[DFT-HSE06] MgTi₃C (#221), on the lattice of MgZr3C: calculated bandgap = 0.00 eV
[PBEsol0] CuOI (#33): calculated bandgap = 1.07 eV
[DFT-r2SCAN] KO₃I (#11): calculated bandgap = 3.56 eV [experiment: KO3I (P1): optical gap = 4.02 eV (single crystal, 298 K, optical absorption edge)]
[r2SCAN+D3(BJ)] C₆HBr₂N₃O₆ (#5), at 4.5 GPa: calculated bandgap = 2.31 eV
[DFT-PBEsol] K₄CuCl₅ (#160): calculated bandgap = 1.15 eV
[HSE06+D3(BJ)] C₁₆H₁₁ClO (#1), +0.75% uniaxial strain along [010]: calculated bandgap = 3.07 eV
[DFT-HSE06] Ta2O5 (C2/m), -2.25% biaxial strain in the (010) plane: calculated bandgap = 4.69 eV [experiment: unstrained Ta2O5 (phase not stated): band gap = 3.9 eV]
[DFT-PBEsol] ScU₃Cu₈Si₈ (#107), +1.5% biaxial strain in the (001) plane: calculated bandgap = 0.00 eV
[DFT-HSE06] Cu₄Ge₂TeSSe₄ (#8), -1% biaxial strain in the (010) plane: calculated bandgap = 0.96 eV
[HSE06@PBE] InAlP2 (P-4m2), +3% uniaxial strain along [001]: calculated bandgap = 2.14 eV [experiment: In0.5Al0.5P (zincblende random alloy, F-43m): smallest direct gap = 2.6 eV (film, low-temperature optical absorption)]
[EV93] BiInSb2Te6 (Imm2), +3.6% shear strain between [001] and [010]: calculated bandgap = 0.00 eV
[DFT-PBEsol] BaCdTiSe4 (P21/m): calculated bandgap = 1.19 eV